Formula & Space group & Case & Functional & Remark & Result & experimental value \\
\hline
KRbMnF₅ & Pmmm, #47 & - & hybrid DFT (HSE06) & - & a 4.148 Å; unit-cell parameter b 5.861 Å; c 6.150 Å; calculated density 3.049 g/cm3; nearest-neighbor distance averaged over all atoms 2.168 Å & - \\
Fe₄CoPd₃ & P4/mmm, #123 & - & DFT-PBEsol & - & cell volume per atom 12.7 Å³/atom & - \\
Ti₃S₄Te₂ & P3̄m1, #164 & under biaxial strain of -1.5% in the (0001) plane & HSE06+D3(BJ) & - & theoretical band-gap energy 0.00 eV & - \\
WMoSe4 & Cmm2 & - & rSCAN & - & theoretical band-gap energy 1.08 eV & Mo0.5W0.5Se2 (monolayer, P63/mmc): optical gap = 1.65 eV (monolayer, 12 K, photoluminescence) \\
La₄IrSeS₂ & P2/m, #10 & - & PET-OMAD-S (machine-learned potential) & - & lowest optical-branch frequency at the BZ center (negative for an imaginary mode) 50.03 cm-1 & - \\
2H-tantalum ditelluride & P6₃/mmc, #194 & - & DFT-PBEsol & doubtful: it includes the strain energy of another functional's geometry & ΔE vs. 1T structure -6.07 meV per atom & - \\
Nb₂Fe₃Ni & R3̄m, #166 & parallel magnetic moments & AM05 & - & N(E) within ~0.2 eV of EF 1.027 states/eV per atom; spin polarization near the Fermi level 23.64 %; largest on-site spin moment 1.119 Bohr magnetons & - \\
rock salt thallium chloride & Fm3̄m, #225 & under biaxial strain of +1% in the (110) plane & GAM & - & cell volume per atom 36.5 Å³/atom & unstrained TlCl (Pm-3m): volume = 29.68 Å³/atom (diffraction) \\
α-magnesium sesquicarbide & - & pressurized to 6 GPa & DFT (r2SCAN) & - & mh* (harmonic average over directions) 1.191 m₀; optical transition energy (median) 5.201 eV & - \\
CrCo₅ & Amm2, #38 & - & DFT-PBEsol & doubtful & E_form 0.03 eV/atom & - \\
Sn4ZnSe5 & I4 & - & DFT (r2SCAN) & - & E_form -0.42 eV/atom & - \\
LuGaH₄F₂ & I4/mmm, #139 & - & EV93 & doubtful & mh* (harmonic average over directions) 0.560 m₀ & - \\
MgGa₂SiAs₄ & Aem2, #39 & - & PET-OMAD-S (machine-learned potential) & - & cell volume per atom 23.1 Å³/atom & - \\
SrPbTe2 & P4/mmm & - & DFT (r2SCAN) & - & E_form -1.27 eV/atom & - \\
VTe₂ (vanadium ditelluride) & R3m, #160 & - & DFT (LDA) & - & theoretical band-gap energy 0.00 eV & - \\
Fe₆Si & R3̄m, #166 & pressurized to 2.5 GPa & DFT-PBEsol & - & cell volume per atom 10.6 Å³/atom & - \\
Ir₂Co₇Ni & P3m1, #156 & pressurized to 10 GPa & r2SCAN-L & - & total magnetic moment per atom 1.29 μ_B/atom & - \\
Sr2CoN2O8 & C2/m & at 8 GPa & DFT-PBEsol & - & total magnetic moment per atom 0.08 μ_B/atom & - \\
semseyite (Pb₉Sb₈S₂₁) & - & +2.25% shear, axes [100] and [010] & DD-RSH-CAM & - & theoretical band-gap energy 2.17 eV & unstrained Pb9Sb8S21 (semseyite, C2/c): band gap = 1.5 eV \\
W₃NiB₃ & Cmcm, #63 & - & DFT-PBE & - & cell volume per atom 10.4 Å³/atom & - \\
Ni₅Cu₂Sn & I4/mmm, #139 & - & vdW-DF-cx & - & theoretical band-gap energy 0.00 eV & - \\
Ni₃CuAl₄ & P2/m, #10 & - & DFT-PBEsol & - & N(E) within ~0.2 eV of EF 0.326 states/eV per atom & - \\
FeNiF6 & R-3 & - & DFT (r2SCAN) & - & N(E) within ~0.2 eV of EF 0.200 states/eV per atom; spin polarization near the Fermi level 100 %; largest on-site spin moment 3.975 Bohr magnetons & - \\
KAlHfTiO₆ & F4̄3m, #216 & - & DFT (r2SCAN) & - & calculated density 5.173 g/cm3; nearest-neighbor distance averaged over all atoms 2.113 Å; a 7.930 Å; average nearest-neighbor distance at the 12-coordinate Al site 2.804 Å & - \\
Sr2RuAlSe6 & Fm-3m & - & WC & - & total magnetic moment per atom 0.19 μ_B/atom & - \\
RuIrCuZn & F4̄3m, #216 & - & DFT (r2SCAN) & - & cell volume per atom 13.4 Å³/atom & - \\
WMo₂Ni₂ & I4mm, #107 & - & EAM (force field) & doubtful: it relaxed to a cell whose proportions differ from the given one's by over 8% & cell volume per atom 14.2 Å³/atom & - \\
chalcopyrite AgAlS2 & I-42d & +1% biaxial strain in the (100) plane & AM05 & - & cell volume per atom 21.0 Å³/atom & unstrained AgAlS2 (I-42d): volume = 20.80 Å³/atom (diffraction) \\
Ti₄SnSiC₂ & P6̄m2, #187 & uniaxial strain ∥ [112̄0]: +0.5% & v2-sregTM & - & N(E) within ~0.2 eV of EF 0.408 states/eV per atom & - \\
wurtzite gallium arsenide & P6₃mc, #186 & under biaxial strain of -3% in the (112̄0) plane & TASK & - & theoretical minimum vertical band gap 1.221 eV & unstrained GaAs (zincblende, F-43m): band gap = 1.43 eV \\
Fe₄Co₅ & I4/mmm, #139 & - & hybrid DFT (HSE06) & - & N(E) within ~0.2 eV of EF 0.276 states/eV per atom; spin polarization near the Fermi level -23.57 %; largest on-site spin moment 3.244 Bohr magnetons & - \\
He (helium) & Fm3̄m, #225 & pressurized to 4.5 GPa & HSE06+D3 & - & conduction-band effective mass 0.83 m₀ & - \\